[r2SCAN] orthorhombic Ag₄Cu₃Al (Pmm2, no. 25), (100) in-plane biaxial strain of +3%: theoretical E_gap = 0.0 eV
[LDA] tetragonal CaCoNiAs₂ (I-4m2, no. 119), (110) in-plane biaxial strain of +2%, no out-of-plane cell relaxation: theoretical E_gap = 0.0 eV
[PBE+D3(BJ)] rhombohedral AuGaSTe (R3m, no. 160): theoretical E_gap = 0.0 eV
[PBE+D3(BJ)] triclinic ordered MgGe₀.₅Sn₀.₂₅Si₀.₂₅N₂ (P1, no. 1), shear strain of +1.5% between the [001] and [100] directions: theoretical E_gap = 2.5 eV
[r2SCAN] orthorhombic ordered Si₀.₇₅Ge₀.₂₅O₂ (Pmmm, no. 47), +1% strain applied along the [100] axis: theoretical E_gap = 4.8 eV
[PBE] rhombohedral NaCrSe₂ (R-3m, no. 166): theoretical E_gap = 0.8 eV
[LDA (VWN)] Pb2MgS2Se (P-3m1), +3% biaxial strain in the (0001) plane, other dimensions held: theoretical E_gap = 0.5 eV
[HSEsol] hexagonal AgLi₂CuS₂ (P-6m2, no. 187), P = 4 GPa: theoretical E_gap = 1.3 eV
[PBE0] monoclinic Pb₃SnTi₂O₉ (Cm, no. 8): theoretical E_gap = 4.3 eV
[HSE06] gamma-CuI (F-43m, no. 216), P = 2 GPa: theoretical E_gap = 2.8 eV; vs observed: CuI (F-43m) at ambient pressure: band gap = 3.1 eV (approximate value)
[r2SCAN] orthorhombic AlB₃N₄ (Imm2, no. 44), P = 1.5 GPa: theoretical E_gap = 3.4 eV
[LDA] rhombohedral NaPO₃ (R-3c, no. 167): theoretical E_gap = 3.4 eV
[PBEsol] tetragonal Sr₂BiNbO₆ (P4/mmm, no. 123) (remark: doubtful: the gap is so narrow that the bands may be crossed or inverted): theoretical E_gap = 0.1 eV
[HSE06@PBE] rhombohedral B₂NP (R3m, no. 160): theoretical E_gap = 1.2 eV
[PBE] ordered VSe₁.₅Te₀.₅, freestanding sheet, in the unit cell of Mo₂Se₃Te (remark: doubtful: the gap is so narrow that the bands may be crossed or inverted): theoretical E_gap = 0.0 eV
[PBE] cubic Au (Fm-3m, no. 225), P = 8 GPa: theoretical E_gap = 0.0 eV; vs observed: Au (Fm-3m) at ambient pressure: band gap = 0 eV (a metal, no gap)
[HSE06] cubic ordered AgBr₀.₇₅Cl₀.₂₅ (Pm-3m, no. 221): theoretical E_gap = 2.0 eV
[HSEsol] CsCrP2Se7 (C2), at 1 GPa: theoretical E_gap = 2.0 eV
[LDA] rhombohedral ordered HgS₀.₆Se₀.₄ (R3m, no. 160): theoretical E_gap = 0.0 eV
[PBEsol] tetragonal NbAs (I4₁md, no. 109), (100) in-plane biaxial strain of +1.5%: theoretical E_gap = 0.0 eV; vs observed: unstrained NbAs (I41md): band gap = 0 eV (a metal, no gap)
[LAK] LiBiO3 (R3c): theoretical E_gap = 1.2 eV; vs observed: LiBiO3 (Pccn): optical gap = 1.63 eV (diffuse reflectance)
[PBE] trigonal SnSi₂C₃ (P3m1, no. 156), (0001) in-plane biaxial strain of -3%, no out-of-plane cell relaxation (remark: doubtful: the gap is so narrow that the bands may be crossed or inverted): theoretical E_gap = 0.1 eV
[LDA] trigonal Ge₂VAsS₅ (P3m1, no. 156): theoretical E_gap = 0.0 eV
[LDA] NiAs-type TiSb (P6₃/mmc, no. 194), +1% strain applied along the [0001] axis: theoretical E_gap = 0.0 eV